Computed values

compound & space group & functional & directionally averaged coefficient of linear thermal expansion at 300 K from HSE06 within the full quasiharmonic approximation [10⁻⁶/K] & experiment \\
\hline
LaMg2P2 & P-3m1 & fully quasi-harmonic phonons in HSE06 (with r²SCAN's k-mesh correction) & 11.5 & - \\
GeMgO3 ilmenite & - & fully quasi-harmonic phonons in HSE06 (with r²SCAN's k-mesh correction) & 7.5 & linear thermal expansion coefficient 7.77 10⁻⁶/K (333 K, X-ray powder diffraction) \\